Simulation summary

Formula	Symmetry	System	Theory	Remark	Result	experiment
Al1 As4 Ga1 In3 P1	No. 8	-	vdW-DF	doubtful: it includes the strain energy of another functional's geometry	formation energy from the elements -0.31 eV per atom	-
trigonal rubidium hexafluorostannate	P-3m1, no. 164	K replacing Rb, 1 of 6 replaced	r2SCAN meta-GGA	doubtful	unit-cell edge length c 4.744 Å	-
Br10 Cl1 I1 Rb12	No. 12	-	DFT (PBEsol)	-	conduction-band effective mass 0.31 m_0	-
Ag1 Al1 Cu2 Li4	No. 166	(11-20) facet, 4.2 Å thick film	DFT (PBEsol)	-	γ_surf 0.59 J/m²	-
Se4 Sn1 Zr1	No. 10	-	r2SCAN meta-GGA	doubtful: it includes the strain energy of another functional's geometry	formation energy from the elements -0.93 eV per atom	-
Ag1 Se2 Y1	No. 156	(11-20) facet, 6.2 Å thick film	DFT-LDA	-	electron affinity 4.00 eV	-
C1 In2 Te1	No. 160	point defect V_In× (3-fold site), 28-atom supercell, elemental reference states	MACE-MPA-0 (machine-learned potential)	-	formation energy 2.19 eV	-
Au1 In1 Te2	No. 160	(11-20) facet, 9.3 Å thick film	DFT (PBE)	-	E_vac − E_VBM 5.04 eV	-
F4 Mg1 Zn1	No. 65	-	LDA+U	-	conduction-band effective mass 0.50 m_0	-
Mo1 W2	No. 139	(001) facet, 4.7 Å thick film	DFT (PBEsol)	-	D(E) averaged from about 0.2 eV below to about 0.2 eV above EF 1.960 states/eV per atom	-
Br1 Cu1 H1 Li1	No. 160	(11-20) facet, 7.5 Å thick film	DFT (PBE)	-	γ_surf 0.09 J/m²	-
O3-potassium chromium disulfide	-	(11-20) facet, 7.2 Å thick film	r2SCAN meta-GGA	-	mean nearest-neighbour (NN) spacing 2.532 Å; vertical distance between the film's topmost and bottommost nuclei 6.440 Å; shortest interatomic distance 2.278 Å	-
orthorhombic strontium zirconium oxide	No. 62	(001) facet, 8.6 Å thick film	DFT (PBE)	-	electron affinity 1.90 eV	-
B4 Mn1 V1	No. 47	point defect v_Mn×, 24-atom supercell, elemental reference states	DFT (PBEsol)	doubtful: it includes the strain energy of another functional's geometry	formation energy 1.51 eV	-
Ce1 Fe1 Ni1 Si1	No. 63	(001) facet, 6.0 Å thick film	DFT (PBE)	doubtful	net spin moment 0.16 μB per atom	-
magnesium metasilicate (MgSiO3)	-	slab cut parallel to the (100) plane, ≈10-Å-thick layer with the outermost Si substituted by Sn, indices in the ordered crystal's lattice basis	vdW-DF2	-	electron affinity 4.37 eV	-
Nb1 W1	No. 11	(001) facet, 21.2 Å thick film	DFT (PBE)	-	D(E) averaged from about 0.2 eV below to about 0.2 eV above EF 0.769 states/eV per atom	-
S1 Se3 Ti2	No. 156	point defect Te_Se (site 2 of 3), substituted fraction x = 1/12	DFT-LDA	-	substitution energy E_sub 0.68 eV	-
Mo2 Nb1	No. 69	-	PET-MAD-S 1.6 (machine-learned potential)	-	formation energy from the elements -0.04 eV per atom	-
As2 In5 P3	No. 119	-	DFT (PBE)	-	computed HOMO-LUMO gap 0.000 eV	-
hexagonal trisodium bismuthide	No. 194	(0001) facet, 19.3 Å thick film	DFT-LDA	-	γ_surf 0.35 J/m²	-
LuCu5	I-4m2	Y substituting for Lu, under -2% of biaxial strain in the (001) plane, 1 in 4	PET-MAD-S 1.6 (machine-learned potential)	-	substitution energy E_sub 0.10 eV	-
Sr2PdPt3	R-3m	-	r²SCAN+rVV10	doubtful: it includes the strain energy of another functional's geometry	alloy formation enthalpy from the Fd-3m parent compounds SrPt2 and SrPd2 -8.102 meV atom⁻¹	-
Hf3ZrO8	I-42m	neutral Zr-on-Hf antisite (site 1 of 2), 24-atom cell	HSE06@PBE	-	computed widest DOS gap near the Fermi level EF 6.319 eV; computed HOMO-LUMO gap 6.319 eV	-
Al2 Ga1 In1 O6	No. 146	-	SevenNet-l3i5+D3(BJ) (machine-learned potential)	-	K0 200 GPa	-
theta-Al2Cu	-	-	EAM (force field)	-	cell volume per atom 14.7 Å³ per atom	volume = 14.96 Å³/atom (diffraction)
Ge2 S1 Se1	No. 8	(010) facet, 5.8 Å thick film	HSEsol	-	computed Eg (direct) 1.151 eV	bulk Ge2 S1 Se1 (alloy, Pnma): smallest direct gap = 1.38 eV (polarised absorption and photoreflectance)
Nb1 S1 Se3 W1	No. 156	-	vdW-DF-C09	doubtful	D(E) averaged from about 0.4 eV below to about 0.4 eV above EF 0.396 states/eV per atom	-
dimolybdenum nitride (Mo2N)	No. 194	-	PET-OMat-S (machine-learned potential)	-	formation energy from the elements -0.34 eV per atom	Mo2N (phase not stated): formation enthalpy = -19.5 kcal/mol (298 K)
LaYV2O8	I-4m2	(100) surface, 10.9 Å film	DFT (PBEsol)	-	E_vac − E_VBM 7.11 eV	-
CdZn3O4	Amm2	-	DFT (PBEsol)	-	unit-cell parameter a 3.301 Å; b 7.840 Å; unit-cell edge length c 8.266 Å	-
boron monoarsenide (BAs)	No. 187	-	rev-vdW-DF2	doubtful	formation energy from the elements 0.36 eV per atom	-